First-principles data

When YbMgAg [Pnma] is calculated with PBE, the bulk modulus B0 is 43 GPa.
When Tm4Ni2InGe4 [C2/m] is calculated with PBE, the volume is 19.4 A^3/atom. In the lab, it shows a volume of 19.06 Å³/atom (293 K, diffraction).
When monoclinic Dy2O3 [C2/m] is calculated with r²SCAN (remark: 4f moments left out), the magnetic moment is 0.00 μB per atom.
When Co5H [C2/c] is calculated with r²SCAN, the max. atomic moment is 1.95 μ_B, the saturation magnetisation μ_0M_s is 1.80 T, the absolute value of the spin polarization at EF is 61 % and the E(lowest non-FM order) − E(FM) is 122 meV per magnetic atom.
When CaGeBr4 [R-3m] is calculated with r²SCAN+rVV10, the volume is 30.6 A^3/atom.
We ran r²SCAN on Be2ZrN2 [P63/mmc] and found that its magnetic moment is 0.00 μB per atom.
We ran r²SCAN on Mn4FeH3 [C2/m] and found that its magnetic moment is 0.00 μB per atom.
When V2Ru4SiAs [P4/mmm] is calculated with r²SCAN, the shear modulus μ is 123 GPa and the E is 317 GPa.
When V6O7 [Fm-3m] is calculated with r²SCAN, the magnetic moment is 0.02 μB per atom.
We ran G0W0@r²SCAN on MgSiF6 [P312] (start: r²SCAN) and found that its min. Eg^dir (G0W0, r2SCAN start) is 13.75 eV and its G₀W₀/r²SCAN gap difference Eg(direct) − Eg(fundamental) is 0.18 eV.
We ran r²SCAN on Rb2CuTaS4 [Fddd] and found that its E_form is -1.28 eV atom⁻¹.
When Mg2MnWO6 [R3] is calculated with r²SCAN+U, the transport spin polarization for the optimal current direction is 0.0 %, the largest altermagnetic splitting between spin-up and spin-down bands is 0.00 eV and the average altermagnetic spin splitting is 0.000 eV.
When Ba2BeF6 [C2/c] is calculated with r²SCAN, the calculated band gap is 8.00 eV.
We ran r²SCAN on KLiMoO4 [P63] and found that its volume is 16.5 A^3/atom.
We ran r²SCAN on AgTiF6 [I4/mmm] and found that its volume is 17.0 A^3/atom. As measured, AgTiF6 (P-1) has a volume of 14.10 Å³/atom (diffraction).
We ran r²SCAN on SrPa2O6 [C2/c] and found that its calculated minimum direct band gap is 3.35 eV.
We ran r²SCAN on CsMgSb [P4/nmm] and found that its calculated minimum direct band gap is 1.26 eV.
When Cs2MnF5 [P4/mmm] is calculated with HSE06, the spin-alignment-induced bandgap narrowing in HSE06 is 0.92 eV and the FM-state bandgap (HSE06) is 3.24 eV.
We ran PBE on CsYbBr3 [P4/mbm] and found that its E_form is -1.91 eV atom⁻¹.
When C14 YOs2 [P63/mmc] is calculated with r²SCAN, the shear modulus μ is 49 GPa and the E is 138 GPa.
We ran HSE06 on Na9Sm6NbO16 [P-42m] (remark: 4f moments left out) and found that its magnetic moment is 0.00 μB per atom.
We ran r²SCAN on BaAlSi [P-6m2] and found that its E_form is -0.47 eV atom⁻¹.
We ran r²SCAN on CsGeBr3 [Amm2] and found that its volume is 35.9 A^3/atom.
When KTi3Cl6 [C2/m] is calculated with r²SCAN+rVV10, the theoretical density is 2.82 g/cm^3 and the cohesive energy Ec is 4.15 eV atom⁻¹.